C8H24N6NiO4 (P-1): calculated and measured properties

### Volume
| source | value | notes |
|---|---|---|
| LDA+U | 7.189 Å³/atom | calculated |
| r2SCAN+rVV10 | 7.713 Å³/atom | calculated |
| rVV10 | 7.995 Å³/atom | calculated |
| experiment | 8.43 Å³/atom | 296 K, diffraction |